Simulation summary

Crystal; Symmetry; Case; Functional; Remark; Result; measured
MgPbSe2; Cm; -; GAM; -; CBM effective mass 0.23 m₀; -
Ta2Ag; Fmmm; on the lattice of Ta2Zn; GGA-PBEsol; -; "DOS within ~0.2 eV of EF 0.678 states/eV per atom; mean magnitude of the group velocity on the Fermi surface 4.714 10⁵ m/s; G_VRH 69.27 GPa; Hill Young's modulus EH 188.2 GPa; ν (Hill average) 0.358; longitudinal sound speed in the polycrystalline material 4.461 km s⁻¹"; -
Zn4Fe3Mn2; P-3m1; at 12 GPa; r²SCAN; -; "DOS within ~0.2 eV of EF 0.378 states/eV per atom; spin polarization P close to the Fermi level -30.88 %; maximum site-projected spin moment 3.270 μ_B"; -
AlCoRuTi; Pmmm; -; HSEsol; doubtful; calculated band gap 0.33 eV; -
HfPbS3; R-3; -; HSE; -; mean atomic volume 25.1 Å^3/atom; HfPbS3 (Pnma): volume = 23.40 Å³/atom (diffraction)
Pb9SnBi2; P4/mmm; -; PET-OMat-S (machine-learned potential); -; "G_VRH 7.58 GPa; Hill Young's modulus EH 21.43 GPa; elastic stiffness c11 50.00 GPa; elastic stiffness c12 38.27 GPa; elastic stiffness c13 37.01 GPa; elastic stiffness c33 49.48 GPa"; -
Rh5Ta3; Cmmm; biaxially strained by -1.2% in the (010) plane; PET-OMat-S (machine-learned potential); -; "strain energy per atom 4.739 meV atom⁻¹; average in-plane stress (σxx + σyy)/2 (tensile > 0) -4.277 GPa"; -
Ca2LuRuO6; C2/m; -; SevenNet-0 (machine-learned potential); -; mean atomic volume 12.9 Å^3/atom; -
FeTiTa4; C2/m; -; SevenNet-0 (machine-learned potential); -; lowest ω_opt(Γ) (< 0 if imaginary) 65.77 1/cm; -
Ru2Ni2Ti2ZrHf; P-4m2; -; r2SCAN-L; doubtful: it includes the strain energy of another functional's geometry; enthalpy of formation -0.48 eV per atom; -
Cu2Ni9Fe; P4/mmm; -2.4% axial strain in the [001] direction; EAM (force field); -; mean atomic volume 11.1 Å^3/atom; -
NiW4Ta5; P4/mmm; -; GGA-PBEsol; -; lowest ω_opt(Γ) (< 0 if imaginary) 40.71 1/cm; -
BiSF; P6_3mc; -; rev-vdW-DF2; -; enthalpy of formation -1.35 eV per atom; -
ZrS (zirconium monosulfide); P4/nmm; +2% [100] uniaxial strain, lateral dimensions fixed; r²SCAN; -; "average nearest-neighbor distance ⟨dNN⟩ 2.643 angstrom; minimum first-shell coordination distance d_min of Zr 2.643 angstrom; longest Zr bond length in the first coordination shell 2.878 angstrom"; -
C22H24S2; P-1; at 1.5 GPa; r2SCAN+D3(BJ); -; mean atomic volume 8.3 Å^3/atom; C22H24S2 (P-1) at ambient pressure: volume = 9.79 Å³/atom (300 K, diffraction)
Co2La2CSi2; C2/m; -; r²SCAN; -; DOS within ~0.2 eV of EF 0.578 states/eV per atom; -